Calculated properties

At the DFT (PBEsol) level, fluorite-type PtAl2 (Fm-3m) shows a V/N of 17 Å^3/atom. In experiments on it, the volume is 17.20 Å³/atom (diffraction).
According to DFT (r2SCAN), Li5NCl2 (Immm) has a V/N of 15 Å^3/atom.
According to DFT (PBEsol), BaB2GeO6 (R-3) has a V/N of 12 Å^3/atom.
At the DFT (PBEsol) level, ZnLiPtPd (I4/mmm) shows a V/N of 13 Å^3/atom.
At the rev-vdW-DF2 level, Ba2N (R-3m) shows a V/N of 34 Å^3/atom. Measurements on it find a volume of 35.03 Å³/atom (293 K, diffraction).
According to DFT (r2SCAN), AlCuS2 (Cm) has a V/N of 18 Å^3/atom. Experiment gives AlCuS2 (I-42d) a volume of 18.57 Å³/atom (diffraction).
According to DFT (r2SCAN), Li4CoN2 (Immm) has a V/N of 13 Å^3/atom.
According to DFT (PBEsol), Sr3V2O8 (R-3m) (+1.5% uniaxial strain along [1-100]) has a V/N of 14 Å^3/atom. Measurements on unstrained Sr3V2O8 (R-3m) find a volume of 14.10 Å³/atom (diffraction).
At the DFT (r2SCAN) level, CuZn3Au12 (Im-3m) shows a V/N of 17 Å^3/atom.
At the hybrid DFT (HSE06) level, ZrPd5Ga (P4/mmm) (+1% uniaxial strain along [001]) shows a V/N of 16 Å^3/atom.
According to PET-OMat-S (machine-learned potential), Sc4La4Ge4CN (Cmmm) (uniaxially strained by +1.6% along [100]) has a V/N of 23 Å^3/atom.
According to rigid-ion Morse (force field), high-pressure clinoenstatite (MgSiO3) ((100) plane strained biaxially by +2%) has a V/N of 11 Å^3/atom. In experiments on unstrained MgSiO3 (Pbca), the volume is 10.39 Å³/atom (diffraction).
At the DFT (PBEsol) level, Fe9Ge (C2/m) (uniaxially strained by +1.6% along [001]) shows a V/N of 11 Å^3/atom.
According to hybrid DFT (HSE06), WMoBa6O12 (R-3) ((10-10) plane strained biaxially by +2%) has a V/N of 19 Å^3/atom.
At the SevenNet-0 (machine-learned potential) level, AlCoY3S7 (P6_3) shows a V/N of 20 Å^3/atom.
At the mBEEF level, Ag3Pt2 (I4/mmm) shows a V/N of 16 Å^3/atom.
According to rVV10, C11H15CuCl2N2O2 (P1) (4 GPa) (remark: doubtful: the cell isn't fully relaxed) has a V/N of 8 Å^3/atom.
According to DFT (PBEsol), Al3Ag3Co2 (P4/mmm) (5 GPa) has a V/N of 14 Å^3/atom.
At the MACE-MPA-0 (machine-learned potential) level, NpSi2 (C2/c) ((001) plane strained biaxially by +4.5%) shows a V/N of 19 Å^3/atom.
At the HSEsol level, Bi4Au4Sr (I4/m) shows a V/N of 26 Å^3/atom.
At the PET-MAD-S 1.6+D3(BJ) (machine-learned potential) level, Mo3WS6Se2 (Imm2) (1 GPa) shows a V/N of 18 Å^3/atom.
According to mBEEF, KPN2 (Fd-3m) has a V/N of 13 Å^3/atom.
According to rVV10, C6H11NO5 (P1) (uniaxially strained by +1% along [010]) has a V/N of 8 Å^3/atom. Experiment gives unstrained C6H11NO5 (P1) a volume of 8.15 Å³/atom (150 K, diffraction).
At the rev-vdW-DF2 level, SnTe (Pnma) shows a V/N of 32 Å^3/atom. When SnTe (Fm-3m) is measured, the volume is 31.11 Å³/atom (diffraction).